{"compound": "Au2Se4SiSr (100) surface", "space_group": "I222", "system": "16.4 Å thick", "method": "PET-OMAD-S (machine-learned potential)", "surface energy γ [J m⁻²]": 0.49}
{"compound": "Ge5Si11", "space_group": "Cm", "system": "P substituting for Si (site 11 of 11), 1 in 22", "method": "hybrid DFT (HSE06)", "theoretical max. energy gap near EF [eV]": 0.825, "theoretical E_LUMO − E_HOMO [eV]": 0.000}
{"compound": "Ti4CoAl3", "space_group": "Cm", "system": "Ir substituting for Co, 1 in 5", "method": "BEEF-vdW", "DOS within ~0.4 eV of EF [states/eV per atom]": 0.973}
{"compound": "GaLaPd4", "space_group": "Cmmm", "method": "hybrid DFT (HSE06)", "DOS within ~0.4 eV of EF [states/eV per atom]": 0.274}
{"compound": "AsNb4P3Rh4", "space_group": "Pm", "method": "PET-MAD-S 1.6 (machine-learned potential)", "transverse sound velocity vt of the polycrystalline aggregate [km s⁻¹]": 2.685, "Debye temperature from elastic constants [K]": 368.2}
{"compound": "S3Sn2Te", "space_group": "P3m1", "system": "antimony substituting for tellurium (Sb_Te), 1 of 4 replaced", "method": "DFT (LDA)", "substitution energy [eV]": 0.43}
{"compound": "GeSe4Sn", "system": "antimony substituting for tin (Sb_Sn) in a sheet, 1 of 4 replaced", "method": "revTPSS", "remark": "doubtful: it includes the strain energy of another functional's geometry", "substitution energy [eV]": 0.58}
{"compound": "AlHf4P (100) surface", "space_group": "I422", "system": "13.1 Å thick", "method": "DFT (LDA)", "remark": "doubtful: it includes the strain energy of another functional's geometry", "surface energy γ [J m⁻²]": 2.68}
{"compound": "Mo2SSe2Te", "space_group": "R3m", "system": "neutral sulfur on the tellurium site (S_Te), 24 atoms per supercell", "method": "hybrid DFT (HSE06)", "theoretical max. energy gap near EF [eV]": 0.835, "theoretical E_LUMO − E_HOMO [eV]": 0.835}
{"compound": "CrRh2Te4 (110) surface", "space_group": "C2/m", "system": "11.3 Å thick", "method": "HISS", "theoretical bandgap [eV]": 0.00}
{"compound": "MoCr", "space_group": "Cmmm", "method": "DFT-PBEsol", "DOS within ~0.2 eV of EF [states/eV per atom]": 0.765, "⟨vF⟩ [10⁵ m/s]": 5.549}
{"compound": "Hf3CoSi3", "space_group": "C2/m", "system": "Sb substituting for Si (next to 3 Co, 5 Hf and 1 Si), 8.33% Sb", "method": "DFT (r2SCAN)", "lattice constant a [Å]": 9.767, "lattice parameter b [Å]": 3.852, "unit-cell edge length c [Å]": 12.81, "average distance from the dopant site to its 9 nearest neighbors [Å]": 2.733, "volume change per atom [%]": 2.375}
{"compound": "CuLaNi4", "space_group": "F-43m", "system": "cadmium substituting for copper (Cd_Cu), 1 of 4 replaced", "method": "DFT-PBEsol", "lattice constant a [Å]": 6.944, "average distance from the dopant site to its 16 nearest neighbors [Å]": 2.933, "volume change per atom [%]": 1.879}
{"compound": "Au5CaGaGe", "space_group": "Imm2", "method": "r2SCAN+SOC", "remark": "doubtful: it includes the strain energy of another functional's geometry", "mixing enthalpy with respect to Immm CaAu5Ga2 and Immm CaAu5Ge2 [meV/atom]": -0.474}
{"compound": "CsAlSe2", "space_group": "C2/c", "method": "SOGGA", "remark": "doubtful: it includes the strain energy of another functional's geometry", "enthalpy of formation [eV per atom]": -1.10}
{"compound": "CoIr3Ru3 (11-20) surface", "space_group": "R3m", "system": "4.0 Å thick", "method": "DFT-PBEsol", "total magnetic moment per atom [μ_B/atom]": 0.20}
{"compound": "Hf2N3V", "space_group": "P-3m1", "system": "tungsten substituting for vanadium (W_V), 1 of 4 replaced", "method": "PET-OMAD-S (machine-learned potential)", "substitution energy [eV]": 2.11}
{"compound": "sodium bismuthide", "space_group": "P-3c1", "observed": "Na3Bi (6-layer polytype, P63/mmc): band gap 0.07 eV (film, 4 layers, 4.5 K, scanning tunnelling spectroscopy)", "method": "HSE12s+SOC", "remark": "doubtful: the gap is so narrow that the bands may be crossed or inverted", "theoretical minimum direct band gap [eV]": 0.205}
{"compound": "As2Ge2Sr", "space_group": "R-3m", "system": "ultrathin sheet, 3 layers thick", "method": "r2SCAN+rVV10", "ionization potential (IP) [eV]": 4.11}
{"compound": "Cu6Zn", "space_group": "R-3", "system": "(10-11) surface, 12.7 Å film", "method": "vdW-DF3-opt2", "theoretical bandgap [eV]": 0.00}
{"compound": "Ti4Ir7Si6", "space_group": "Im-3m", "system": "V substituting for Ti, 1 in 8", "method": "MACE-MPA-0 (machine-learned potential)", "substitution energy [eV]": 1.35}
{"compound": "Al4Co8Sc3Zr", "space_group": "Pm-3m", "method": "MACE-MPA-0 (machine-learned potential)", "compression modulus [GPa]": 153}
{"compound": "C14 Laves phase Co2Ta", "system": "arsenic substituting for cobalt (As_Co) (site 2 of 2), 1 of 24 replaced", "method": "DFT (r2SCAN)", "lattice constant a [Å]": 4.785, "unit-cell edge length c [Å]": 7.803, "average distance from the dopant site to its 6 nearest neighbors [Å]": 2.423, "volume change per atom [%]": 0.228}
{"compound": "BaCdRh2", "space_group": "Pmmn", "method": "hybrid DFT (HSE06)", "theoretical bandgap [eV]": 0.00}
{"compound": "AuMn2Zr3", "space_group": "P4/mmm", "system": "neutral vacancy on the zirconium sublattice (V_Zr) (14-fold site), 24-atom supercell, elemental reference states", "method": "DFT (r2SCAN)", "remark": "doubtful: the cells may be in different spin or electronic states, so their differences needn't come from the stated change", "formation energy E_f [eV]": 1.74}
{"compound": "Al2SiTe (110) surface", "space_group": "I-42d", "system": "6.3 Å thick", "method": "hybrid DFT (HSE06)", "⟨dNN⟩ [Å]": 2.486, "geometric slab thickness excluding atomic radii [Å]": 5.096, "minimum interatomic distance [Å]": 2.385}
{"compound": "CsCl-type RhIn", "space_group": "Pm-3m", "system": "Bi substituting for In, 1 in 16", "method": "WC", "DOS within ~0.4 eV of EF [states/eV per atom]": 0.590}
{"compound": "In6S2Se3Te", "space_group": "Cm", "system": "ultrathin sheet, thickness 1 layer", "method": "HSE06+D3(BJ)", "remark": "doubtful", "ionization potential (IP) [eV]": 6.27}
{"compound": "Ir2PdY3", "space_group": "Cmmm", "system": "cobalt substituting for iridium (Co_Ir), 25% Co substitution", "method": "LAK", "DOS within ~0.4 eV of EF [states/eV per atom]": 0.432, "near-EF spin polarization [%]": 3.80, "cell spin magnetic moment [μB]": 1.478, "largest local spin magnetic moment μ_spin [μB]": 1.728}
{"compound": "lithium aluminum selenide (010) surface", "space_group": "Pna21", "system": "12.4 Å thick", "observed": "bulk LiAlSe2 (Pna21): band gap 3.6 eV (powder, optical band gap)", "method": "DFT-PBEsol", "theoretical bandgap [eV]": 2.91}
{"compound": "C3Nb2Ta2 (10-11) surface", "space_group": "R-3m", "system": "10.7 Å thick", "method": "DFT-PBEsol", "remark": "doubtful: the cells may differ in a second way, such as a distortion that only some of them made, so their differences needn't come from the stated change", "DOS within ~0.2 eV of EF [states/eV per atom]": 0.422}
{"compound": "TaMo2C", "space_group": "P63/mmc", "system": "(11-20) surface, 7.5 Å film", "method": "DFT-PBEsol", "electron work function [eV]": 4.01}